Calculated properties

Q: What does LAK give for a Va_O (q = 0) center (site 2 of 3) in O₅Pb₂Te (space group C2/c) (32-atom cell, from the pure elements) (remark: doubtful: it includes the strain energy of another functional's geometry)?
A: The energy of formation is 2.5 eV.

Q: What does PET-OMat-S (machine-learned potential) give for a (11-20)-oriented BNbSi₂ surface (space group R3m) (7.8 Å film)?
A: The surface formation energy is 1.3 J/m2.

Task: estimate the r2SCAN meta-GGA result for Ba₄HfO₁₂TiZr₂ (space group I4mm) (remark: doubtful).
Answer: harmonic mean of the directional hole effective masses 1.301 m_0

Task: estimate the GGA-PBE result for a (100)-oriented Ag₂GeO₃ surface (space group Pmmn) (6.1 Å film).
Answer: E_vac − E_CBM 5.1 eV

Q: What does r2SCAN meta-GGA give for a neutral Ge vacancy in antifluorite Mg2Ge (space group Fm-3m) (24-atom cell) (remark: doubtful: the moment doesn't fit the electron count, so bands are partly filled on this k-mesh)?
A: The calculated energy of the lowest unoccupied state relative to the highest occupied state is 0.000 eV.

Q: What does r2SCAN meta-GGA give for a Va_Mo (q = 0) center in AlBMo MAB phase (30-atom cell)?
A: The mean outward displacement of first-shell atoms from the defect site is -0.042 Å and the largest displacement of a host atom is 0.185 Å.

Q: What does r2SCAN meta-GGA give for a N_O center in zinc-blende CuO (6.25% N)?
A: The density of electronic states g(E) within roughly 0.4 eV on either side of the Fermi level is 0.994 states/eV per atom.

Task: estimate the GGA-PBE result for Al₅As₃PSb (space group R3m) (remark: without LO-TO splitting).
Answer: highest phonon wavenumber at q = 0 (without LO–TO splitting) 419 cm^-1

Task: estimate the GGA-PBEsol result for a (001)-oriented K2NiF4-type O₄Sr₂V surface (18.8 Å film).
Answer: work function 1.8 eV

Task: estimate the DFT-LDA result for a (11-20)-oriented anti-CdCl2-type CY₂ surface (10.7 Å film).
Answer: calculated band gap E_g 0.0 eV
When bulk CY2 (R-3m) is measured, the band gap is 0 eV (metallic, no gap).

Q: What does GGA-PBEsol give for a (010)-oriented As₂Zr surface (space group Pnma) (7.3 Å film) (remark: doubtful)?
A: The density of electronic states g(E) within roughly 0.2 eV on either side of the Fermi level is 0.288 states/eV per atom.

Q: What does GGA-PBE give for CdO₃Sn (space group C2/m) (remark: doubtful)?
A: The harmonic mean of the directional hole effective masses is 1.488 m_0.

Q: What does GGA-PBE give for Ir?
A: The cell volume per atom is 14 A^3/atom.
In the lab, Ir (Fm-3m) shows a volume of 14.15 Å³/atom (diffraction).

Q: What does PBE0@PBE give for a (010)-oriented CdMgTe₄Zn₂ surface (space group Cm) (4.4 Å film)?
A: The IP is 6.3 eV.

Task: estimate the PBEsol+D3 result for a (010)-oriented AlAs₂Ga₂Sb surface (space group Cm) (8.4 Å film) (remark: doubtful: it includes the strain energy of another functional's geometry).
Answer: surface formation energy 0.8 J/m2

Q: What does PBE+D2 give for a nanosheet of As₂O₃ (space group Fdd2) (1 layer)?
A: The IP is 6.1 eV.

Q: What does r2SCAN meta-GGA give for BaSn₃ (space group P6₃/mmc) (remark: doubtful: it includes the strain energy of another functional's geometry)?
A: The E_form is -0.4 eV per atom.
When BaSn3 (P63/mmc) is measured, the formation enthalpy is -189 kJ/mol (from Ba and grey Sn).

Task: estimate the MACE-MPA-0 (machine-learned potential) result for the (11-20) surface of SnGeSeTe (space group R3m) (4.2 Å film).
Answer: surface formation energy 0.2 J/m2

Task: estimate the DFT-LDA result for a nanosheet of orthorhombic Te₂W (1 layer) (remark: doubtful: it includes the strain energy of another functional's geometry).
Answer: E_form -0.1 eV per atom

Task: estimate the GGA-PBE result for the (001) surface of rock-salt ZrC (space group Fm-3m) (9.4 Å film).
Answer: calculated band gap E_g 0.0 eV

Task: estimate the AM05 result for a (111)-oriented alpha-Sn surface (11.5 Å film, hydrogen-capped).
Answer: E_vac − E_CBM 4.4 eV

Q: What does GGA-PBE give for a neutral Ge vacancy in a sheet of GeSe2 (36-atom cell)?
A: The work function is 5.7 eV.

Task: estimate the PET-OMAD-S (machine-learned potential) result for C₅Hf₂NbTa₂ (space group R-3m).
Answer: modulus of rigidity (Hill average) 169.0 GPa, Young's modulus E in the Hill approximation 419.2 GPa, C11 483.5 GPa, C12 144.0 GPa, C13 181.2 GPa and C33 439.9 GPa

Q: What does SevenNet-0+D3(BJ) (machine-learned potential) give for a Va_P (q = 0) center (next to 1 Al and 3 Ga) in AlGaNP (space group P3m1) (under -1% of biaxial strain in the (0001) plane (on the ordered crystal's own axes), 32-atom cell, from the pure elements)?
A: The energy of formation is 0.6 eV.